Au8Zn2In (C2/m) by HSE06 -> calculated electronic band gap 0.00 eV
cubic Ba1 Ca1 Fe1 O6 Sr1 (F-43m, cubic) by PBEsol+DMFT -> calculated electronic band gap 0.00 eV
Zr5Al2B3 (R-3m) by HSE06 -> calculated electronic band gap 0.00 eV
rhombohedral bismuth oxide fluoride (R-3m, rhombohedral) by r2SCAN0 -> calculated electronic band gap 5.36 eV; vs measured: BiOF (P4/nmm): band gap = 3.4 eV
β-tellurium dioxide (Pbca, orthorhombic) by HSE06+D3 -> calculated electronic band gap 3.45 eV; vs measured: optical gap = 3.7 eV (optical absorption)
cubic Fe1 V3 (Pm-3n, cubic) by r2SCAN -> calculated electronic band gap 0.00 eV
cubic F6 Mg1 Mn1 (Fm-3m, cubic), spiral magnetic structure, 90° turn angle by PBEsol -> calculated electronic band gap 2.21 eV
La2YCu3O6 (C2/m), +3% biaxial strain in the (001) plane by HSE06 -> calculated electronic band gap 3.83 eV